Simulation summary

formula	symmetry	case	method	result	measured
L21 Co2FeAl	-	-	r²SCAN	maximum magnetic moment on an individual atom 2.93 Bohr magnetons; saturation magnetic polarisation Js 1.29 T; Fermi-level spin polarization magnitude 64 %	saturation magnetisation = 1.23 T (bulk); CoFe0.5Al0.5 (Pm-3m): ordered moment = 2.68 μB (film, 10 nm, for Fe, 300 K, XMCD sum rules)
SbSe2	C2/m	-	DD-r2SCANH with spin-orbit coupling	calculated bandgap energy 1.12 eV	-
MgTlAs	R-3m	(0001) surface	r2SCAN+rVV10	E_surf 0.21 J m⁻²	-
orthorhombic SrCuO2	-	-	r²SCAN	formation energy -1.94 eV/atom	-